At the HSE06+D3 level, CaOCl (C2/m) shows a calculated E_g of 5.16 eV. At the hybrid DFT (HSE06) level, InB3N4 (P-43m) (at 12 GPa) shows a calculated direct band gap of 4.713 eV. At the DFT-LDA level, Li2NaInCl6 (R3) shows a volume per atom of 20.5 A^3/atom. According to DFT (PBEsol), Ba2Nb2O7 (C2/m) (-1.5% uniaxial strain along [010]) has a lowest zone-center optical phonon frequency (negative if imaginary) of 58.91 cm⁻¹, an orientationally averaged electronic relative permittivity ε_r,∞ of 3.353 and a directionally averaged long-wavelength refractive index of 1.831. At the DFT (PBEsol) level, LiSrAs (P4/nmm) shows a volume per atom of 22.7 A^3/atom. In the lab, LiSrAs (Pnma) shows a volume of 23.13 Å³/atom (295 K, diffraction). According to hybrid DFT (HSE06), Nb3WO8 (Pm-3m) (+0.8% uniaxial strain along [111]) has a volume per atom of 10.0 A^3/atom. According to SevenNet-0 (machine-learned potential), Cd2Fe3Si (R-3m) has an enthalpy of formation of 0.03 eV atom⁻¹. At the PBEsol+DMFT level, CsCo2P2 (I4/mmm) (-1.6% uniaxial strain along [001]) shows a largest persistent d-electron local moment in the paramagnet of 0.133 μ_B, a largest instantaneous d-shell moment m_inst of 1.397 μ_B and a quasiparticle mass renormalization of 1.248. At the rMS-RPBEl level, TiNiCuAl (F-43m) (at 8 GPa) shows an average DOS within approximately ±0.2 eV of the Fermi level of 0.484 states/eV per atom and an average v_F of 3.416 10⁵ m/s. At the r²SCAN+rVV10 level, Mn3FeAu2C2 (Pm) shows a net magnetization of 1.29 μ_B/atom. At the hybrid DFT (HSE06) level, RuRhGaGe (F-43m) (remark: doubtful: it includes the strain energy of another functional's geometry) shows an enthalpy of formation of -0.62 eV atom⁻¹. At the optB86b-vdW level, Hf2Sn3S10 (P-3m1) (remark: doubtful: it includes the strain energy of another functional's geometry) shows an enthalpy of formation of -1.02 eV atom⁻¹.